DFT results

r2SCAN predicts that aluminum phosphide (space group P4<sub>2</sub>/mnm, #136) has a lowest ω<sub>opt</sub>(Γ) (< 0 if imaginary) of 53.45 cm-1, an orientation-averaged phonon thermal conductivity at 300 K of 53.66 W m⁻¹ K⁻¹, a lattice thermal conductivity perpendicular to the c axis at 300 K of 45.71 W m⁻¹ K⁻¹, a κ<sub>L</sub>,c(300 K) of 69.56 W m⁻¹ K⁻¹ and an isotopically pure lattice thermal conductivity κ<sub>pure</sub> at 300 K, averaged over x, y and z of 53.66 W m⁻¹ K⁻¹. In experiments on AlP (sphalerite, F-43m), the thermal conductivity is 92 W/(m K) (300 K). In experiments on AlP (zincblende, F-43m), the thermal conductivity is 0.9 W/(cm K), or 90 W/(m K).
r2SCAN predicts that Rb<sub>2</sub>PdHg<sub>2</sub>Cl<sub>8</sub> (space group C2/m, #12) has a volume per atom of 28.4 Å³ per atom. In experiments on it, the volume is 27.85 Å³/atom (diffraction).
PBEsol gives KLiZnSe<sub>2</sub> (space group I-4m2, #119) a bulk modulus K of 30 GPa.
r2SCAN gives BaSeBr (space group Immm, #71) (-3% uniaxial strain along [010]) a distance from selenium to the furthest atom in its first coordination sphere of 2.404 Å and an average transverse strain of 0.915 %.